{"formula": "Al7P2As3Sb2", "sg": "#160", "case": "-3% (10-10) biaxial strain", "xc": "r²SCAN", "remark": "without LO-TO splitting", "top optical phonon [cm⁻¹]": 473}
{"formula": "RbScHgBr6", "sg": "#149", "xc": "MACE-MPA-0 (machine-learned potential)", "volume [Å³ per atom]": 39.2}
{"formula": "InAl2AsPSb", "sg": "#5", "xc": "PBEsol", "bulk modulus [GPa]": 64}
{"formula": "Ge2Bi2S5", "sg": "#164", "xc": "rVV10", "volume [Å³ per atom]": 24.3}
{"formula": "YCoF6", "sg": "#148", "xc": "PBEsol+DMFT", "largest lasting moment of a d shell in the paramagnet [μB]": 3.818, "largest instantaneous moment of a d shell [μB]": 3.839}
{"formula": "ZnSe", "sg": "#194", "xc": "optB88-vdW", "volume [Å³ per atom]": 19.8, "lab value": "ZnSe (F-43m): volume = 22.55 Å³/atom (diffraction)"}
{"formula": "BaMgAu2", "sg": "#166", "xc": "HSE06", "energy of formation [eV per atom]": -0.65}
{"formula": "Mg2Y2AgAu3", "sg": "I4mm", "xc": "TM", "calculated band gap [eV]": 0.00}
{"formula": "Ti4C2AsSe", "sg": "#187", "xc": "PET-MAD-S 1.6 (machine-learned potential)", "shear modulus (Hill average) [GPa]": 121.5, "Young's modulus (Hill average) [GPa]": 286.0, "elastic constant C11 [GPa]": 279.3, "elastic constant C12 [GPa]": 72.64, "elastic constant C13 [GPa]": 76.66, "elastic constant C33 [GPa]": 321.5}
{"formula": "Mg4GaSn", "sg": "#123", "xc": "LDA", "energy of formation [eV per atom]": -0.13}
{"formula": "ordered In0.75Al0.25As", "sg": "#156", "xc": "PET-OMAD-S (machine-learned potential)", "remark": "without LO-TO splitting", "top optical phonon [cm⁻¹]": 339}
{"formula": "LaMgNi2Ga2", "sg": "#164", "case": "under 9 GPa pressure", "xc": "HSE06", "calculated band gap [eV]": 0.00}